DFT results

Al₅GaAs₆ (space group No. 8) was studied in PBE, where its mean atomic volume equals 23.7 Å3/atom. SnPb₂S₂Te(112̄0) surface (space group No. 156) (t_film = 8.7 Å) was studied in HSE03, where its IP equals 4.70 eV. When AgPt3 (Pm-3m) is measured, the volume is 14.83 Å³/atom (diffraction). L12 AgPt3 (space group Pm-3m) was studied in rev-vdW-DF2, where its mean atomic volume equals 15.8 Å3/atom. The (100) surface of Ga2S2Se (space group Imm2) (7.5 Å film) was studied in PBE, where its surface formation energy equals 0.30 J/m². Within PBE, a neutral In-on-P antisite in ordered In₀.₇₅Ga₀.₂₅P₀.₂₅As₀.₇₅ (space group No. 160) (supercell of 32 atoms) is found to have a mean radial shift ⟨Δr⟩ of the defect's first neighbours (negative if inward) of 0.163 Å and a displacement d_max of the most displaced host atom of 0.180 Å. wurtzite SiC(101̄0) surface (slab thickness 5.3 Å, H-passivated) was studied in PBE, where its conduction band minimum below the vacuum level equals 1.69 eV. Within PBE, the (010) surface of CoNiGe2 (space group Pmc21) (17.9 Å film) is found to have an electronic density of states near the Fermi level (within about 0.2 eV) of 0.385 states/eV per atom. Within PBE, a neutral Zn self-interstitial in Zn₅MgO₆ (space group No. 8) (24-atom cell, chemical potentials of the pure elements) is found to have an energy of formation of 3.63 eV. Within rev-vdW-DF2, PtIrSi₂ (space group No. 31) is found to have a mean atomic volume of 14.8 Å3/atom. Within PBEsol, ε-Ti2N (space group P42/mnm) is found to have an electronic density of states near the Fermi level (within about 0.4 eV) of 0.521 states/eV per atom. An In-for-Pb substitution in Sn₂PbSSe₂ (space group No. 156) (substituted fraction x = 1/4) was studied in PBEsol, where its calculated energy gap between occupied and unoccupied states equals 0.000 eV. Within PBEsol, a neutral Ga monovacancy (3-fold site) in Ga₂NAs (space group No. 156) (36-atom cell, chemical potentials of the pure elements) is found to have an energy of formation of 0.90 eV. Within PBE, Ni₃Cs₂P₂I₂ (space group No. 42) is found to have a calculated largest gap near E_F of 1.289 eV and a calculated energy gap between occupied and unoccupied states of 1.289 eV. TiWC₂(112̄0) surface (space group No. 187) (t_film = 5.4 Å) was studied in PBE (remark: doubtful: it includes the strain energy of another functional's geometry), where its surface formation energy equals 2.18 J/m². The (010) surface of W2GeSi3 (space group Cmmm) (11.9 Å film) was studied in r2SCAN+SOC, where its electronic density of states near the Fermi level (within about 0.2 eV) equals 0.370 states/eV per atom. Within PBEsol, NbHfSr₂O₆ (space group No. 14) is found to have an average bond length from Hf to its 6 closest atoms of 2.067 Å and an average bond length from Nb to its 6 closest atoms of 2.021 Å. Al₂NiCo(110) surface (space group No. 123) (t_film = 6.0 Å) was studied in LDA (remark: doubtful: it includes the strain energy of another functional's geometry), where its surface formation energy equals 2.25 J/m². tetragonal LaC₂(110) surface (space group No. 139) (t_film = 14.0 Å) was studied in LDA, where its electronic density of states near the Fermi level (within about 0.2 eV) equals 0.326 states/eV per atom. Within r²SCAN, a Ge-for-Ga substitution in ordered Ga₀.₂₅Al₀.₇₅N (space group No. 156) (substituted fraction x = 1/4) is found to have a cell length a of 3.129 Å, a lattice constant c of 10.16 Å, an average bond length at the dopant site (4 nearest neighbors) of 1.988 Å and a volume change per atom of 1.125 %. Within GLLB-SC, a neutral S-on-Ge antisite in MgGeCS (space group Pmm2) (32-atom cell) is found to have a calculated largest gap near E_F of 1.516 eV and a calculated energy gap between occupied and unoccupied states of 1.516 eV. Within r2SCAN+rVV10, SnHfSSe₃ (space group No. 156) is found to have a calculated largest gap near E_F of 0.775 eV and a calculated energy gap between occupied and unoccupied states of 0.775 eV. Within PBE, w-BN(101̄0) surface (t_film = 8.8 Å) is found to have a surface formation energy of 1.94 J/m². Within PBEsol, InLiTe₂ (space group No. 156) (remark: without LO-TO splitting) is found to have a top zone-centre optical mode of 371 cm⁻¹. A Br-for-Se substitution in Sn₃NbS₆Se₂ (space group No. 164) (substituted fraction x = 1/6) was studied in PBE+D3(BJ), where its electronic density of states near the Fermi level (within about 0.4 eV) equals 0.289 states/eV per atom. Within PBEsol, In4AlAs5 (space group I-4m2) is found to have a cell length a of 4.251 Å, a lattice constant c of 29.96 Å, a volumetric mass density of 5.279 g/cm^3, an average nearest-neighbor distance of 2.587 Å and a shortest nearest-neighbor distance of 2.497 Å. A neutral interstitial H atom in Al₃BN₄ (space group No. 111) (+2.4% biaxial strain in the (001) plane, 32-atom supercell) was studied in PBEsol, where its displacement d_max of the most displaced host atom equals 0.693 Å. 2H-WSSe (space group No. 186) was studied in PET-OMat-S+D3(BJ) (machine-learned potential), where its mean atomic volume equals 18.7 Å3/atom. Within PBEsol, a neutral N monovacancy (next to 1 Ge and 3 Zn) in ZnGeN₂ (space group No. 160) (28-atom cell, chemical potentials of the pure elements) is found to have an energy of formation of 1.07 eV. Within PET-OMat-S (machine-learned potential), a substitutional W atom in Nb (substituted fraction x = 1/32) is found to have a substitution energy E_sub of 0.00 eV. Measurements on bulk PdSeS (alloy, Pbca) find a band gap of 0.65 eV. PdSeS(010) surface (space group No. 14) (t_film = 11.5 Å) was studied in LDA, where its calculated bandgap energy equals 0.00 eV. ZnScInO₄(112̄0) surface (space group No. 160) (t_film = 8.5 Å) was studied in PBEsol, where its IP equals 5.39 eV. Within optB88-vdW, a neutral Ta monovacancy in WTaSe₄ (space group No. 187) (supercell of 24 atoms) is found to have an electronic density of states near the Fermi level (within about 0.4 eV) of 0.284 states/eV per atom.